Simulation summary

crystal; space group; case; functional; remark; result; measured
monoclinic HgTi2IBr3; #8; -; rVV10; doubtful: it includes the strain energy of another functional's geometry; heat of formation -1.05 eV per atom; -
hexagonal YNaO2; #194; uniaxially strained by +2% along [11-20]; BLYP; -; V/N 15.0 A^3/atom; unstrained YNaO2 (C2/c): volume 13.62 Å³/atom (diffraction)
tetragonal SnCu2BeTe4; #82; -; r2SCAN; doubtful: the gap is so narrow that the bands may be inverted; direction-averaged hole mass mh (harmonic mean) 0.167 m_e; -
tetragonal CuWTi; #129; -; PET-OMat-S (machine-learned potential); -; heat of formation -0.13 eV per atom; -
tetragonal In3Sc2La; #123; -; rMS-RPBEl; doubtful: it includes the strain energy of another functional's geometry; heat of formation -0.52 eV per atom; -
ScBr2Cl; P1; -; HSE06+D3(BJ); -; calculated Eg (direct) 4.479 eV; -
trigonal ZnLiRbO2; #156; -; TPSS; -; calculated Eg (direct) 1.947 eV; -
orthorhombic Zr2ScN; #65; -; PET-MAD-S 1.6 (machine-learned potential); -; V/N 18.4 A^3/atom; -
B1 KF; -; -1.6% isotropic strain within the (111) plane; DD-RSH-CAM; -; calculated Eg (direct) 12.55 eV; unstrained KF (rocksalt, Fm-3m): band gap 10.7 eV
rhombohedral Si2GeSn; #160; under an applied pressure of 8 GPa; r2SCAN; -; dilatation ΔV/V -8.718 %; -
cubic ZnSiO3; #221; -; PBEsol; -; "mean density of states in a window of roughly ±0.2 eV centred on EF 0.117 states/eV per atom; GH 116.6 GPa; E_VRH 303.3 GPa; elastic constant C11 350.7 GPa; elastic constant C12 203.7 GPa; elastic constant C44 159.0 GPa"; -
monoclinic As2Te3; -; -; LDA; -; V/N 26.7 A^3/atom; volume 28.35 Å³/atom (300 K, diffraction)